First-principles data

Within r2SCAN, cuprite (Cu2O) is found to have a shear modulus (VRH average) of 7.34 GPa, a Young's modulus E in the Hill approximation of 21.61 GPa, a C11 of 139.0 GPa, a C12 of 121.4 GPa and a C44 of 6.48 GPa. Measurements on Cu2O (Pn-3m) find a shear modulus of 10.3 GPa (Cu2O type, 293 K, Hill average from single-crystal elastic constants, ultrasonic pulse), a Young's modulus of 30.1 GPa, a C11 of 126.1 GPa (cuprite, 293 K), a C12 of 105 GPa and a C44 of 12.14 GPa (293 K, ultrasonic pulse echo). Zn2SSe (space group P3m1, No. 156) (pressurized to 2 GPa) was studied in GW (G0W0@PBE), where its calculated band gap equals 2.59 eV.